Au2Ga2Se3Te [C2] by r2SCAN → electron effective mass 0.09 m_e
CdK$_{2}$O$_{2}$ [#139] by PET-OMat-S (machine-learned potential) → volume per atom 22.5 Å³/atom; vs observed: CdK2O2 (Pbcn): volume = 19.20 Å³/atom (diffraction)
ordered VW$_{0.5}$Mo$_{0.5}$ [#225] by HSE06 (remark: without LO-TO splitting) → highest Γ-point phonon frequency 301 cm^-1
CO$_{2}$ [#62], at 3 GPa by r2SCAN+D3(BJ) (remark: doubtful) → lowest Γ-point phonon frequency excluding acoustic modes (imaginary reported as negative) 61.79 cm^-1
V$_{2}$ZrHf$_{3}$N$_{6}$ [#187] by SCAN → average DOS within approximately ±0.4 eV of the Fermi level 0.473 states/eV per atom
HfCrAs$_{2}$ [#164], +2% (0001) biaxial strain, out-of-plane dimension fixed by N12 → magnetization M 0.00 μ_B/atom
ordered Sr$_{0.5}$Ca$_{0.5}$O [#141], -3% [110] uniaxial strain by TASK → theoretical E$_{gap}$ 4.95 eV
TiTa2Ru [F-43m], at 9 GPa by AM05 → lowest Γ-point phonon frequency excluding acoustic modes (imaginary reported as negative) 180.2 cm^-1